Calculated properties

Formula  Space group  Case  Method  Remark  Result  experiment
Rb4Re2O9  P21  -  r2SCAN0  -  volume 20.1 Å³ per atom  -
HfSi  F4̄3m  -  r²SCAN  -  calculated Kane energy of the transition across the least direct gap 0.12 eV  -
KTl₃Cu₄O₄  C2  -  r2SCAN+U  -  electron mass in the lightest direction 0.32 mₑ; electron mass in the heaviest direction 0.74 mₑ; electrons' distance to the next band at their edge 0.71 eV; electrons' least distance to the next band, among the states near their edge 0.60 eV; distance from the electrons' edge to the other spin's 0.00 eV; hole mass in the lightest direction 0.73 mₑ  -
Cu₄Mg₂HfTiO₈  C2  -  HSE  -  calculated band gap with spin-orbit coupling 2.97 eV; density 5.69 g/cm³; energy above competing phases 19 meV/atom  -
Fe₂SnS₄  P4̄2m  -  r²SCAN  -  bulk modulus 46 GPa  -
1T-TiTe2  P-3m1  -  the Boltzmann equation for a metal (on r2SCAN's electron-phonon coupling, with PBEsol's spin-orbit correction)  relaxed again to a volume 9% larger than its try's  mean free path of electrons at 300 K in r2SCAN, with any correction for spin-orbit coupling 3.9 nm; phonon-limited resistivity at 300 K in r2SCAN, with any correction for spin-orbit coupling 96.77 μΩ cm  -
V₇S₁₃  R3  -  r²SCAN  -  formation energy -1.06 eV per atom  -
Li₃Nb₇Pd₂  P4/mmm  -  PBEsol with the coupling to phonons  -  Sommerfeld coefficient γ 35.38 mJ/(mol K²)  -
Mo2O3(PO4)2  Fmm2  temperature: 300  Boltzmann equation in r2SCAN+U  -  mean lattice thermal conductivity in r2SCAN+U at 300 K 2.00 W/(m K); mean width of the phonons, as a share of their frequency, at 300 K by the Boltzmann equation in r2SCAN+U 4.41 %; share of the lattice thermal conductivity that is tunnelling between modes at 300 K by the Boltzmann equation in r2SCAN+U 35.82 %  -
Ba₂LaAgHf₄O₁₂  Pm  temperature: 300  r²SCAN  -  lattice thermal conductivity along c at 300 K by the Boltzmann equation in r2SCAN 1.86 W/(m K)  -
PtSnO4  C2/m  temperature: 300  Boltzmann equation in r2SCAN  -  mean lattice thermal conductivity at 300 K by the Boltzmann equation in r2SCAN 34.08 W/(m K); lattice thermal conductivity in r2SCAN at 300 K in the worst direction 12.01 W/(m K); ratio of the lattice thermal conductivity in r2SCAN at 300 K in the best direction to that in the worst 5.7; mean width of the phonons, as a share of their frequency, in r2SCAN at 300 K 0.5 %; share of the lattice thermal conductivity that is tunnelling between modes at 300 K by the Boltzmann equation in r2SCAN 0.00 %  -
CuNb₃O₈  P1̄  -  GGA-PBEsol  -  volume 13.7 Å³ per atom  CuNb3O8 (P21/c): volume 11.67 Å³/atom (diffraction)
Sc₂ZrN₂  P3̄m1  -  phonons alone in r2SCAN, at 300 K  -  mean free path of electrons at 300 K in r2SCAN 9.8 nm  -
La₃Rh₉SiB₅  P6̄2m  spin-orbit: if heavy  r2SCAN with the coupling to phonons  -  Sommerfeld coefficient γ in r2SCAN, with any correction for spin-orbit coupling 26.52 mJ/(mol K²)  -
SrInGaAs₂  P6₃mc  gap: HSE06, wavelength: 365, period: 100, width: 30, height: 150  an index that was given by hand  with an index that was given by hand  wire-grid transmittance at 365 nm 58 %; film's refractive index n at 365 nm 4.01; film's extinction coefficient k at 365 nm 2.47  -
Ca₂ZnSb₂  Pm  -  r²SCAN  -  magnetic moment 0.00 μB per atom  -
CdSiSb2  I-42d  -  r2SCAN+rVV10  -  bulk modulus 54 GPa  -
ordered Cd₀.₅Zn₀.₅Sb  Pca2₁  -  r²SCAN  -  density 6.52 g/cm³; energy above competing phases 3 meV/atom; cohesive energy 2.00 eV/atom  -
Ni₂B  I4/mcm  (111) surface plane, no spin  r²SCAN  -  surface energy 2.59 J/m²  -
Li2Mg4InGa3Al2Te10  P2  -  r2SCAN+rVV10  -  density 4.29 g/cm³; energy above competing phases 30 meV/atom; cohesive energy 3.21 eV/atom  -
CdIn₄P₄Se  R3m  -  r2SCAN+rVV10  -  magnetic moment 0.00 μB per atom  -
PaUTi  P6̄m2  -  r²SCAN  -  density 14.34 g/cm³; energy above competing phases 31 meV/atom; cohesive energy 5.53 eV/atom; states at Fermi level 0.67 per eV per atom  -
AuIn₃Te₅  P1  -  r2SCAN+rVV10  -  lattice thermal conductivity in its best direction at 300 K by the Boltzmann equation in r2SCAN 0.52 W/(m K)  -
NaFeS₂  Pna2₁  -  r²SCAN  -  largest atomic moment 3.42 μB; magnetisation 0.00 T; lead of parallel spins over the best other order -507 meV per magnetic atom  -